{"formula": "AuSb₄", "sg": "R-3m", "xc": "r²SCAN", "integrated solar absorptance A_sol of an optically flat surface [%]": 25, "Q_LSP (−ε′/ε″) at 633 nm": 0.66, "optical reflectivity at a wavelength of 633 nm [%]": 75, "T_vis (daylight, 10 nm thick film) [%]": 12, "polarised reflectance contrast ΔR at 633 nm [points]": 3, "mean imaginary relative permittivity ε″ due to interband transitions in the 800–2500 nm range": 63.8}
{"formula": "CsMg2BiH2", "sg": "P-3m1", "xc": "r2SCAN+rVV10", "volume per atom [Å³/atom]": 27.5}
{"formula": "NO2ClF2", "sg": "P-1", "xc": "HSE", "calculated minimum vertical gap between the valence and conduction bands [eV]": 4.35}
{"formula": "AsBiO₄", "sg": "I4₁/a", "xc": "GGA-PBEsol", "Fröhlich αe": 2.00, "Fröhlich polaron binding energy for electrons [meV]": 101.2, "hole Fröhlich coupling constant α": 2.66, "hole Fröhlich polaron binding energy E_pol [meV]": 136.6, "high-frequency dielectric constant ε∞ used in the polaron model": 5.55, "static relative permittivity εs entering the polaron model": 29.7}
{"formula": "Ba2ZnO2Te", "sg": "Cmcm", "case": "temperature: 300", "xc": "Boltzmann equation in PET-MAD, on a structure that the potential relaxed and DFT didn't", "relative weight of the Wigner coherence term in κ_lat at 300 K (BTE with an ML interatomic potential) [%]": 14, "four-phonon scattering fraction for heat-carrying phonons at 300 K (BTE, MLIP) [%]": 10, "phonon mean-free-path at a normalised accumulated thermal conductivity of 0.5 at 300 K (Peierls–Boltzmann equation, ML interatomic potential) [nm]": 5.7}
{"formula": "Ac₃Na₃S₄Se₂", "sg": "P-3m1", "xc": "HSE", "calculated minimum vertical gap between the valence and conduction bands [eV]": 3.55}
{"formula": "C₂N₂S₃Zr", "sg": "P-1", "xc": "r2SCAN+rVV10", "density [g/cm3]": 2.35, "formation energy ΔEcp relative to the most competing phases [meV/atom]": 346, "E_coh [eV/atom]": 5.41}
{"formula": "Nb2O5", "sg": "I-4m2", "case": "no spin", "experiment": "Nb2O5 (phase not stated): formation enthalpy = -1940 kJ/mol (298 K)", "xc": "r²SCAN", "heat of formation [eV/atom]": -2.87}
{"formula": "Li₂Ni₂Si", "sg": "I4₁/amd", "xc": "r²SCAN", "calculated electronic band gap [eV]": 0.00}
{"formula": "HfPbSe₄Tl₂", "sg": "C2/c", "xc": "r2SCAN+rVV10", "average effective mass of the heavier carrier [m₀]": 0.32}
{"formula": "Y6C3I7", "sg": "Cm", "xc": "GGA-PBE", "magnetic moment [Bohr magnetons per atom]": 0.00}
{"formula": "AlCuRb₂Sb₂", "sg": "Pmmn", "xc": "an independent-particle absorption spectrum (r2SCAN+rVV10, shifted to HSE06's gap)", "birefringence Δn at 589 nm": 1.011, "index of refraction at 589 nm": 3.21, "calculated absorption onset offset E_onset − Eg [eV]": 0.12}
{"formula": "IrLa₃Pt₂Sn₃", "sg": "P-62m", "xc": "r²SCAN", "volume per atom [Å³/atom]": 23.6}
{"formula": "Cs₂H₆RhTl", "sg": "Fm-3m", "xc": "r²SCAN", "electron effective mass [m₀]": 0.52}
{"formula": "BaHgSeTe", "sg": "Cmc2₁", "xc": "vdW-DF-cx", "density [g/cm3]": 6.96, "formation energy ΔEcp relative to the most competing phases [meV/atom]": -4}
{"formula": "KCaBr2Cl", "sg": "Cmcm", "xc": "r2SCAN+rVV10", "density [g/cm3]": 3.06, "formation energy ΔEcp relative to the most competing phases [meV/atom]": -8, "E_coh [eV/atom]": 3.84}
{"formula": "AsIrLa", "sg": "I4₁md", "xc": "GGA-PBEsol", "logarithmic average phonon frequency ω_log [meV]": 8.7, "λL (clean limit) [nm]": 91, "superconducting coherence length in the clean limit [nm]": 58, "spread of SC gap Δ(k) over the FS [%]": 39, "λ⟨ω²⟩ [meV²]": 114}
{"formula": "Al₂GeO₆Sr", "sg": "Cmcm", "xc": "r²SCAN", "calculated minimum vertical gap between the valence and conduction bands [eV]": 5.22}
{"formula": "Na4HgP2", "sg": "R-3m", "xc": "HSE", "calculated electronic band gap [eV]": 1.58}
{"formula": "BeCl₆Cs₂Mg", "sg": "Fm-3m", "xc": "HSE", "calculated electronic band gap [eV]": 4.50}
{"formula": "MgZn2-type Mg₂Yb", "xc": "r²SCAN", "density [g/cm3]": 4.57, "formation energy ΔEcp relative to the most competing phases [meV/atom]": -48, "E_coh [eV/atom]": 1.94, "DOS(EF) [per eV per atom]": 0.93}
{"formula": "K2TaNbO6", "sg": "Cm", "case": "no spin", "xc": "r²SCAN", "volume per atom [Å³/atom]": 12.8}
{"formula": "S₂W", "sg": "P31m", "experiment": "S2W (P63/mmc): highest zone-centre phonon = 438 cm⁻¹ (at 300 K, by infrared reflectance, on a pressed pellet)", "xc": "r2SCAN+rVV10", "remark": "without LO-TO splitting", "ω_max(Γ) [cm⁻¹]": 458}
{"formula": "HO₃V₄", "sg": "Pm-3m", "xc": "r²SCAN", "heat of formation [eV/atom]": -1.64}